First-principles data

Compound, Symmetry, Theory, Mean atomic volume [Å3/atom], lab value
beta-NaFeO2-type zinc germanium nitride, -, BLYP, 12.2, volume = 11.40 Å³/atom (diffraction)
Dy3Ga5O12 garnet, -, revPBE+D3, 11.7, "volume = 11.65 Å³/atom (300 K, diffraction)"
CrVO4-type indium vanadate, -, rVV10, 14.0, volume = 13.53 Å³/atom (diffraction)
wurtz-stannite Cu2MgSiS4, -, revTPSS, 18.7, "volume = 18.83 Å³/atom (293 K, diffraction)"
orthopyroxene-type manganese metagermanate, -, vdW-DF3-opt2, 12.2, volume = 12.20 Å³/atom (diffraction)
rock-salt NaCl, Fm-3m, HSE06 hybrid DFT, 22.6, volume = 22.19 Å³/atom (diffraction)
chalcopyrite-type zinc germanium phosphide, -, HSE06 hybrid DFT, 20.1, volume = 20.05 Å³/atom (diffraction)
beta-GaS, P63/mmc, r²SCAN+D4, 21.6, volume = 21.57 Å³/atom (diffraction)